First-principles data

HSE06@PBE gives a freestanding sheet of GeSb₂S₄ (in-plane εxx = εyy = +0.5%) a theoretical min. direct gap of 0.845 eV.
PBE+D3(BJ) predicts that rhombohedral Sb₂Se₃ has an average volume per atom of 26 Å³/atom. In experiments on Sb2Se3 (Pnma), the volume is 27.09 Å³/atom (diffraction).
r²SCAN predicts that Pb₆SeTe₅ in P3̄m1, #164 (-1% axial strain in the [112̄0] direction) has an average volume per atom of 34 Å³/atom.
GGA-PBE predicts that Dy₆AuCd in Pm3̄, #200 (under an applied pressure of 6 GPa) has a DOS within ~0.2 eV of EF of 3.592 states/eV per atom, a near-EF spin polarization of -65.65 % and a largest single-site spin moment (m_max) of 4.625 μB.
GGA-PBEsol predicts that Ga₂BC₂ in I4/mmm, #139 (remark: without LO-TO splitting) has a maximum zone-center phonon frequency (no LO-TO splitting) of 1528 cm-1.
LDA gives HfReS₂Se₂ in P6̄m2, #187 a DOS within ~0.2 eV of EF of 0.425 states/eV per atom.
GGA-PBE gives YbScSi₂ in Amm2, #38 a d_max from Si to its first coordination shell of 2.426 angstrom.
GFN1-xTB (tight binding) predicts that GeSi5N8 in Pm (+1% biaxial strain in the (010) plane, other dimensions held) has a theoretical bandgap energy of 3.6 eV.
PET-OMAD-S (machine-learned potential) predicts that AgInTe₂ in R3m, #160 (-2.4% isotropic strain within the (112̄0) plane) has an average volume per atom of 26 Å³/atom. Experimentally, unstrained AgInTe2 (I-42d) has a volume of 33.02 Å³/atom (diffraction).
GGA-PBEsol gives Fe₂PBr in R3̄m, #166 a total magnetic moment per atom of 0.5 μ_B/atom.
PET-OMat-S (machine-learned potential) predicts that K₂SnWO₆ in P4/mmm, #123 (remark: without LO-TO splitting) has a maximum zone-center phonon frequency (no LO-TO splitting) of 782 cm-1.
CHGNet 0.3.0 (machine-learned potential) gives Mn₂AlB₂ MAB phase (-2.4% axial strain in the [100] direction) an average volume per atom of 9 Å³/atom. When unstrained Mn2AlB2 (Cmmm) is measured, the volume is 9.35 Å³/atom (diffraction).
PET-OMat-S (machine-learned potential) predicts that Ti₄CN₃ in Pm3̄m, #221 has a formation energy of -1.6 eV/atom.
GGA-PBEsol gives SnSiO₄ in Cmmm, #65 a hole eff. mass (directional harmonic avg.) of 1.363 m_0.
GGA-PBE gives Sn₃TlN in Pm3̄m, #221 an average volume per atom of 24 Å³/atom.
HSE predicts that a freestanding sheet of GeP has an E_vac − E_VBM of 6.0 eV.
SevenNet-0 (machine-learned potential) predicts that LiBi in P4/mmm has a G_VRH of 8.79 GPa, a VRH Young's modulus of 24.26 GPa, an elastic modulus C11 of 62.86 GPa, an elastic modulus C12 of 42.48 GPa, an elastic modulus C13 of 20.49 GPa and an elastic modulus C33 of 35.38 GPa.
LDA predicts that In₃GaAsSb₃ in Amm2, #38 has a theoretical bandgap energy of 0.0 eV.
SCAN predicts that CoRu in R-3m (remark: not the ground state) has a DOS within ~0.2 eV of EF of 1.073 states/eV per atom and a mean Fermi velocity ⟨vF⟩ of 4.521 10⁵ m/s.
PBE+D3(BJ) predicts that BiSeCl in Pnma, #62 ([010]–[001] shear strain: +1.12%) has a theoretical bandgap energy of 1.7 eV.
GGA-PBE predicts that SnGeSi2O8 in Immm has a lowest optical phonon frequency at Γ (imaginary shown as negative) of 133.6 cm-1.
r²SCAN+D4 gives LaSi in Cmcm, #63 (in the unit cell of YbSi) a DOS within ~0.2 eV of EF of 0.704 states/eV per atom and a mean Fermi velocity ⟨vF⟩ of 3.782 10⁵ m/s.
GGA-PBE predicts that LuScTa₂O₈ in P2, #3 (-0.8% isotropic strain within the (001) plane) has a unit cell dimension a of 4.880 angstrom, a lattice parameter b of 5.729 angstrom, a unit-cell parameter c of 5.238 angstrom, a ρ of 8.055 g/cc, an average nearest-neighbor distance of 1.974 angstrom and a shortest O–neighbor distance in the first coordination shell of 1.901 angstrom.
PET-OMat-S (machine-learned potential) predicts that HgMgSe₂ in P3m1, #156 has a bulk modulus B of 43 GPa.